First-principles data

- NaCl-type mercury sulfide: LDA (remark: without LO-TO splitting) highest phonon wavenumber at q = 0 (without LO–TO splitting) 157 1/cm; vs expt.: HgS (P3121): highest zone-centre phonon = 342 cm⁻¹ (Raman and infrared spectroscopy)
- CsLuSSe [#160]: r2SCAN calculated band gap Eg 2.29 eV
- NaLaVO4 [#129]: HSE06 (remark: not the ground state) total magnetic moment per atom 0.14 μ_B/atom
- Sc2Ag2AlGa [Amm2]: rVV10 (remark: doubtful: it includes the strain energy of another functional's geometry) mixing energy relative to ScAgGa and ScAgAl in the P-6m2 structure -0.076 meV/atom
- LuTaN2O [#46]: PBEsol hole effective mass (harmonic mean over directions) 1.421 mₑ, G_VRH 108.2 GPa, E_VRH 280.3 GPa, isotropic Poisson ratio (VRH) 0.296, polycrystalline longitudinal elastic wave velocity vl 5.796 km/s
- SrInF6 [#225]: LDA bulk elastic modulus 51 GPa
- CsPdCl3 [C2/m], on the lattice of CsPdBr3: DD-r²SCANH calculated band gap Eg 5.60 eV
- SnGeS4 [#82], +4.5% (100) biaxial strain, out-of-plane dimension fixed: HSE06 calculated direct gap Eg,dir 3.290 eV
- Ag2AlAsS4 [P1], +1.6% biaxial strain in the (001) plane: PBEsol calculated band gap Eg 1.09 eV
- RhPb2 [#140]: MS-B86bl average DOS within approximately ±0.2 eV of the Fermi level 0.497 states/eV per atom
- In2TaNbO8 [#3], under biaxial strain of -1.5% in the (010) plane: HSE06 calculated direct gap Eg,dir 5.227 eV
- In4NAs3 [#25]: LDA (remark: doubtful: it includes the strain energy of another functional's geometry) formation energy per atom -0.09 eV per atom
- PdB [#63]: r2SCAN V/N 10.4 Å³/atom
- ScNi2P2 [#164]: r2SCAN product of resistivity and electron mean free path along the c direction 11.70 10⁻¹⁶ Ω m²
- In2GeS [#122]: r²SCAN+SOC electron band mass 0.03 mₑ
- delafossite LuAgO2: PBEsol maximum zone-centre phonon frequency ω_max of the modelled cell 619.3 1/cm